Task: estimate the DFT-LDA result for SnPbSeTe in P6_3mc.
Answer: computed E_gap 0.0 eV

Task: estimate the PBEsol+DMFT result for Cs2KPdCl5F in Cm (constrained to the Rb2KPdCl5F lattice).
Answer: computed E_gap 0.3 eV

Task: estimate the rMS-RPBEl result for PdPtSn2 in Pmn21.
Answer: computed E_gap 0.0 eV

Task: estimate the GGA-PBEsol result for BSb in P63mc.
Answer: computed E_gap 0.7 eV

Task: estimate the PBEsol0 result for Al5P3Sb2 in R3m (on the lattice of Ga5P3Sb2).
Answer: computed E_gap 1.3 eV

Q: What does WC give for NaSc2BiO6 in R3 (P = 16 GPa)?
A: The computed E_gap is 2.3 eV.

Experiment gives unstrained BaSi2 (Pnma) a band gap of 1.24 eV (diffuse reflectance).
Q: What does HSE give for EuGe2-type barium disilicide (+1.5% biaxial strain in (0001), no Poisson relaxation)?
A: The computed E_gap is 0.0 eV.

Task: estimate the HSE result for ordered MgS0.2Se0.8 in Immm (P = 2 GPa).
Answer: computed E_gap 2.8 eV